Calculated properties

Calculations on Na3AuS2 in R-3c, No. 167 with PBE yield a computed widest gap near the Fermi level of 2.494 eV and a computed gap between filled and empty levels of 2.494 eV.
Calculations on a sheet of TaNbWSe4S2 with HSE03 yield a computed widest gap near the Fermi level of 1.595 eV and a computed gap between filled and empty levels of 0.554 eV.
Calculations on a Sb atom occupying a Sn lattice site (SbSn) in ordered Sn0.25Si0.75 in P3m1, No. 156 (1/9 substitution) with mBJ yield a computed widest gap near the Fermi level of 0.615 eV and a computed gap between filled and empty levels of 0.000 eV.
Calculations on SnGe2Si7 in Cm with HSEsol yield a computed widest gap near the Fermi level of 0.590 eV and a computed gap between filled and empty levels of 0.590 eV.
With r2SCANh, we obtain for zincblende CdO a computed widest gap near the Fermi level of 0.757 eV and a computed gap between filled and empty levels of 0.757 eV. Experiment gives CdO (rocksalt, Fm-3m) a band gap of 0.84 eV (300 K, indirect).
With HSEsol, we obtain for WMoSe2Te2 in P-6m2, No. 187 a computed widest gap near the Fermi level of 0.603 eV and a computed gap between filled and empty levels of 0.603 eV.
Calculations on Al7P2As5 in R3m, No. 160 with r2SCAN yield a computed widest gap near the Fermi level of 1.721 eV and a computed gap between filled and empty levels of 1.721 eV.
With HSE06@PBE, we obtain for a neutral O vacancy (VO) (next to 6 Zn) in ordered Mg0.5Zn0.5O in P-3m1, No. 164 (48-site supercell) a computed widest gap near the Fermi level of 1.934 eV and a computed gap between filled and empty levels of 1.934 eV. Experiment gives Mg0.5Zn0.5O (alloy) a band gap of 4.5 eV (film).
With HSE06@PBE, we obtain for a Hf atom occupying an Y lattice site (HfY) (site 2 of 2) in Y2TaNbO8 in C2, No. 5 (1/4 substitution) a computed widest gap near the Fermi level of 3.862 eV, a computed gap between filled and empty levels of 1.462 eV, a net spin moment of the cell of 1 μB and a largest spin moment on one atom of 0.650 μB.
Calculations on a neutral P vacancy (next to 1 Al and 3 In) in In2Al2P3As in Cm (under +0.5% of biaxial strain in the (001) plane (on the ordered crystal's own axes), 48-atom cell) with PBE yield a computed widest gap near the Fermi level of 0.798 eV and a computed gap between filled and empty levels of 0.000 eV.
With PBEsol, we obtain for a neutral O vacancy (VO) in ilmenite LiNbO3 (40-site supercell) a computed widest gap near the Fermi level of 2.806 eV and a computed gap between filled and empty levels of 0.902 eV. In experiments on undoped LiNbO3 (trigonal, R3c), the band gap is 4.2 eV (single crystal).
Calculations on a Ta atom occupying a Zr lattice site (TaZr) (site 1 of 2) in ordered Hf0.25Zr0.75O2 in I-42m, No. 121 (1/12 substitution) with PBEsol (remark: doubtful: the moment doesn't fit the electron count, so bands are partly filled on this k-mesh) yield a computed widest gap near the Fermi level of 3.970 eV and a computed gap between filled and empty levels of 0.000 eV.
Calculations on a neutral Hf vacancy (VHf) in HfPtSi in F-43m, No. 216 (24-site supercell) with PBEsol yield a computed widest gap near the Fermi level of 0.862 eV and a computed gap between filled and empty levels of 0.000 eV.
Calculations on Zn substituting for In in InAlPAs in R3m (1 in 7) with PBEsol+D3(BJ) yield a computed widest gap near the Fermi level of 0.850 eV and a computed gap between filled and empty levels of 0.000 eV.
With HSE06, we obtain for Cd3SSeTe in P3m1 (under -1.5% of biaxial strain in the (0001) plane (on the ordered crystal's own axes)) a computed widest gap near the Fermi level of 0.819 eV and a computed gap between filled and empty levels of 0.819 eV.
Calculations on a neutral P vacancy (site 1 of 3) in Al2PAs in Cm (36-atom cell) with PW91 yield a computed widest gap near the Fermi level of 1.071 eV and a computed gap between filled and empty levels of 0.000 eV.
With PBEsol, we obtain for a neutral O vacancy (VO) (site 3 of 3) in Ta2O5 in Cmmm, No. 65 (28-site supercell) a computed widest gap near the Fermi level of 1.192 eV and a computed gap between filled and empty levels of 0.878 eV. When undoped Ta2O5 (phase not stated) is measured, the band gap is 4.0 eV.
Calculations on Be2Zn3Se2Te3 in Cm, No. 8 with HSE06 yield a computed widest gap near the Fermi level of 1.763 eV and a computed gap between filled and empty levels of 1.763 eV.
Calculations on a neutral Cu-on-Al antisite in 2H-CuAlO2 in P63/mmc (32-atom cell) with AM05 (remark: doubtful: the moment doesn't fit the electron count, so bands are partly filled on this k-mesh) yield a computed widest gap near the Fermi level of 1.349 eV and a computed gap between filled and empty levels of 0.000 eV.
With HSE06, we obtain for a 2D form of Sb6SSe4Te4 a computed widest gap near the Fermi level of 1.082 eV and a computed gap between filled and empty levels of 1.082 eV.
With HSE06@PBE, we obtain for W2Mo3S3Se7 in Cm, No. 8 a computed widest gap near the Fermi level of 1.362 eV and a computed gap between filled and empty levels of 1.362 eV.
Calculations on an As atom occupying a Se lattice site (AsSe) (3-fold site) in antimonselite (Sb2Se3) (1/24 substitution) with LDA yield a computed widest gap near the Fermi level of 0.626 eV and a computed gap between filled and empty levels of 0.000 eV. In experiments on undoped Sb2Se3 (Pnma), the band gap is 1.2 eV (300 K).
Calculations on Lu substituting for Ba in tetragonal BaO2 in I4/mmm (1 in 8) with r2SCAN (remark: doubtful) yield a computed widest gap near the Fermi level of 1.733 eV.
With PBE+D4, we obtain for a neutral Rb vacancy (VRb) in RbLaS2 in R-3m, No. 166 (-2% biaxial strain in the (0001) plane, 28-atom supercell) a computed widest gap near the Fermi level of 2.550 eV and a computed gap between filled and empty levels of 0.000 eV. When RbLaS2 (R-3m) is measured, the band gap is 3.84 eV (doped, band edge in photoluminescence excitation).